Calculated properties

## wurtzite CuCl in P63mc
PBE+D3(BJ) results
calculated lowest direct bandgap: 0.695 eV
lab value: CuCl (zincblende, F-43m): band gap 3.4 eV

## MnS<sub>2</sub> in Fd-3m, #227, (0 0 1)-oriented surface, 7.0 Å thick
SevenNet-0 (machine-learned potential) results
surface energy σ: 0.3 J/m^2

## Pt2GeSi, (001) film, about 11 Å thick (on the ordered crystal's own axes), with Pb for the outermost Si
HSEsol results
calculated electronic band gap: 0.0 eV

## B1 PbS, (1 1 0)-oriented surface, 14.6 Å thick
r2SCAN results
calculated lowest direct bandgap: 0.206 eV
lab value: bulk PbS (rocksalt, Fm-3m): smallest direct gap 0.41 eV (300 K, direct)

## TaWCN in Cm, #8
PBEsol results
average volume per atom: 11 Å^3/atom

## SnPtSe<sub>4</sub>, neutral Se vacancy defect (Vac<sub>Se</sub>) (next to 1 Pt and 2 Sn) in a sheet, with -2% equibiaxial in-plane strain applied to a 36-atom cell
PBEsol results
z<sub>max</sub> − z<sub>min</sub> of the atomic positions: 3.429 Å
avg. 1NN radial relaxation around the defect (+ outward, − inward): 0.114 Å
largest displacement of a host atom: 0.586 Å

## YSc<sub>3</sub>InN<sub>5</sub> in I4mm, #107
PET-OMat-S+D3(BJ) (machine-learned potential) results
formation enthalpy: -1.6 eV/atom

## Cu<sub>2</sub>AlGaO<sub>4</sub> in P-3m1, #164, Hg-for-Cu substitution (Hg<sub>Cu</sub>), on 1 of 8 sublattice sites
HSE06 results
remark: doubtful
calculated largest eigenvalue gap in the neighborhood of the Fermi level: 0.947 eV
lab value: undoped CuAl0.5Ga0.5O2 (alloy, R-3m): band gap 2.84 eV (optical absorption)

## GeSnO<sub>4</sub> in P2<sub>1</sub>/c, #14
SevenNet-l3i5+D3(BJ) (machine-learned potential) results
average volume per atom: 11 Å^3/atom

## Bi<sub>3</sub>SbSe<sub>3</sub>Te<sub>3</sub>, 2D form
PBEsol results
average electron effective mass: 0.10 mₑ

## Ge<sub>3</sub>N<sub>4</sub> in I-43d, #220, Bi-for-Ge substitution (Bi<sub>Ge</sub>), 16.7% Bi doping
optB88-vdW results
remark: doubtful
net spin magnetization integrated over the cell: 0.323 Bohr magnetons
largest atomic spin magnetic moment: 0.049 Bohr magnetons

## ScAlN2 in P3m1, (11-20) surface, 10.0 Å film
HSE06 results
valence band maximum below the vacuum level: 4.9 eV

## RuO<sub>2</sub> in P4<sub>2</sub>/mnm, #136, (0 0 1)-oriented surface, 9.4 Å thick
PBE results
mean distance to the closest neighbouring atom: 1.906 Å
film thickness (nucleus to nucleus): 7.657 Å
min. internuclear distance: 1.839 Å

## Ti<sub>2</sub>Ni<sub>2</sub>AlSb in R3m, #160, neutral Al vacancy defect (Vac<sub>Al</sub>), cell size N<sub>atoms</sub> = 24
PBEsol results
net spin magnetization integrated over the cell: 1.065 Bohr magnetons
largest atomic spin magnetic moment: 0.126 Bohr magnetons

## InGa<sub>2</sub>PAs<sub>2</sub> in P3m1, #156, (11-20)-oriented surface, 4.0 Å thick
r2SCAN results
CBM depth below vacuum: 3.6 eV

## HgMg<sub>3</sub>S<sub>2</sub>Te<sub>2</sub> in P3m1, #156, (11-20)-oriented surface, 4.3 Å thick
WC results
valence band maximum below the vacuum level: 5.9 eV

## WMo3Se8 in P-6m2, Ta substituting for Mo (site 2 of 2), 1 in 9
LDA results
remark: doubtful
net spin magnetization integrated over the cell: 0.000 Bohr magnetons
largest atomic spin magnetic moment: 0.000 Bohr magnetons

## Sn<sub>3</sub>PbO<sub>4</sub>, neutral Sn vacancy defect (Vac<sub>Sn</sub>) (site 1 of 2) in a sheet, cell size N<sub>atoms</sub> = 32
PBEsol results
remark: doubtful
valence band maximum below the vacuum level: 5.3 eV

## SnSi<sub>5</sub>C<sub>4</sub>Ge<sub>2</sub> in P1, #1, neutral interstitial Si (Si<sub>i</sub>), vs. pure elements, 24 atoms/cell
PBEsol results
E<sub>form</sub>: 3.2 eV

## W<sub>2</sub>MoGe<sub>2</sub>Si<sub>4</sub> in Fmm2, #42, neutral Si vacancy defect (Vac<sub>Si</sub>) (next to 2 Ge, 3 Mo, 3 Si and 2 W), cell size N<sub>atoms</sub> = 27
LAK results
electronic density of states near the Fermi level (within about 0.4 eV): 0.338 states/eV per atom

## Ti<sub>6</sub>GaPb in P-6m2, #187, neutral antisite Ga on the Ti sublattice (Ga<sub>Ti</sub>) (site 1 of 2), cell size N<sub>atoms</sub> = 24
r2SCAN results
electronic density of states near the Fermi level (within about 0.4 eV): 1.055 states/eV per atom

## Ta<sub>3</sub>WMo<sub>2</sub> in Amm2, #38, neutral antisite W on the Ta sublattice (W<sub>Ta</sub>) (next to 4 Mo, 6 Ta and 4 W), cell size N<sub>atoms</sub> = 24
r2SCAN results
remark: doubtful: the result may have an error that comes from the set-up or the analysis
avg. 1NN radial relaxation around the defect (+ outward, − inward): -0.013 Å

## ZrP2 in Pnma, V substituting for Zr, 1 in 8
TPSS results
remark: doubtful: it includes the strain energy of another functional's geometry
energy of substitution: 2.5 eV

## Fe<sub>3</sub>CoPdNi in Amm2, #38, (0 1 0)-oriented surface, 7.4 Å thick
PBE results
electronic density of states near the Fermi level (within about 0.2 eV): 1.064 states/eV per atom
spin polarization near the Fermi level: -69.95 %
largest atomic spin magnetic moment: 2.987 Bohr magnetons

## ZrTiPt<sub>2</sub>Te<sub>8</sub> in P2/m, #10, Bi-for-Te substitution (Bi<sub>Te</sub>) (site 2 of 4), 12.5% Bi doping
r²SCAN+D3(BJ) results
electronic density of states near the Fermi level (within about 0.4 eV): 0.449 states/eV per atom

## PdTeSe in P3m1, #156
PBE+D3(BJ) results
a-axis lattice constant: 3.915 Å
lattice parameter c: 14.61 Å

## BaSeS in Cc, #9, (0 1 0)-oriented surface, 9.9 Å thick
PBE+D3 results
remark: doubtful: it includes the strain energy of another functional's geometry
surface energy σ: 0.7 J/m^2

## InSe in R3m, #160, 2D form, 1-layer
PBEsol+D3(BJ) results
CBM depth below vacuum: 4.2 eV
lab value: InSe (layered, R3m): electron affinity 4.45 eV (few layers)

## B1 NbC
PBE results
a-axis lattice constant: 4.476 Å
ρ<sub>calc</sub>: 7.770 g/cm3
mean distance to the closest neighbouring atom: 2.238 Å
min. internuclear distance: 2.238 Å
lab value: a = 4.47 Å (298 K), density 7.78 g/cm³ (theoretical density)

## β-AuSe, (0 1 0)-oriented surface, 3.7 Å thick
r2SCAN results
electronic density of states near the Fermi level (within about 0.2 eV): 0.200 states/eV per atom

## ZrC, thin film exposing the (110) face, ~8 Å thick, outermost Zr replaced by Ti
r²SCAN+SOC results
work function: 4.1 eV

## GaAlSb<sub>2</sub> in Cm, #8, (0 1 0)-oriented surface, 5.6 Å thick
r2SCAN results
remark: doubtful: it includes the strain energy of another functional's geometry
surface energy σ: 0.2 J/m^2